{"compound": "rutile (TiO2)", "system": "neutral v_{Ti} defect, supercell of 24 atoms", "method": "DFT-r2SCAN", "remark": "doubtful", "maximum atom-resolved spin moment [μB]": 0.890}
{"compound": "CdCr2S4", "space_group": "I41/amd", "method": "DFT-r2SCAN", "maximum atom-resolved spin moment [μB]": 3.073, "experimental value": "CdCr2S4 (normal cubic spinel, Fd-3m): ordered moment 3 μB (single crystal, for Cr, 2 K, SQUID magnetometry)"}
{"compound": "CuAlSi2N4", "space_group": "I-4", "system": "Zn_{Al} defect, substituted fraction x = 1/4", "method": "DFT-PBE", "maximum atom-resolved spin moment [μB]": 0.158}
{"compound": "LiH2N", "space_group": "C2", "system": "neutral v_{H} defect (site 2 of 2), supercell of 32 atoms", "method": "DFT-r2SCAN", "remark": "doubtful: two programs disagree under PBEsol", "maximum atom-resolved spin moment [μB]": 0.596}
{"compound": "CeAuSn", "space_group": "P63mc", "method": "DFT-PBE", "maximum atom-resolved spin moment [μB]": 0.916}
{"compound": "NiBr2", "space_group": "R-3m", "system": "2D sheet, 3-layer", "method": "DFT (LDA)", "maximum atom-resolved spin moment [μB]": 1.346}
{"compound": "CrBr3", "space_group": "R-3", "method": "DFT (LDA)", "maximum atom-resolved spin moment [μB]": 2.892, "experimental value": "ordered moment 2.83 μB (rhombohedral BiI3 type, for Cr, polarized neutron diffraction)"}
{"compound": "BaFe2S4", "space_group": "P63", "method": "DFT-PBE", "maximum atom-resolved spin moment [μB]": 2.711}
{"compound": "MnPS3", "space_group": "C2/m", "system": "2D sheet, 1 layer thick", "method": "DFT (LDA)", "remark": "not the ground state", "maximum atom-resolved spin moment [μB]": 4.647}
{"compound": "Ba2FeNbO6", "space_group": "P4/mmm", "method": "DFT-HSE06", "remark": "not the ground state", "maximum atom-resolved spin moment [μB]": 4.235}
{"compound": "VNbO4", "space_group": "Pmma", "method": "DFT-r2SCAN", "maximum atom-resolved spin moment [μB]": 1.622}
{"compound": "K2RhF6", "system": "(10-10) slab, thickness ~10 Å, Rb replacing the outermost K atoms", "method": "AM05", "maximum atom-resolved spin moment [μB]": 0.644}
{"compound": "MnCoF4", "system": "(100) slab, thickness ≈ 10 Å, indexed as {110} in the underlying tetragonal cell", "method": "DFT-r2SCAN", "remark": "not the ground state", "maximum atom-resolved spin moment [μB]": 4.235}
{"compound": "NaLaTi2O6", "space_group": "I-42m", "system": "Ca_{Na} defect, substituted fraction x = 1/4", "method": "DFT-PBEsol", "remark": "doubtful", "maximum atom-resolved spin moment [μB]": 0.038}
{"compound": "TaTiO4", "space_group": "Cmmm", "system": "(010)-oriented surface, 6.8 Å thick film", "method": "DFT-PBE", "maximum atom-resolved spin moment [μB]": 0.553}
{"compound": "MnP2O6", "space_group": "P-31m", "method": "DFT-PBEsol", "maximum atom-resolved spin moment [μB]": 4.214}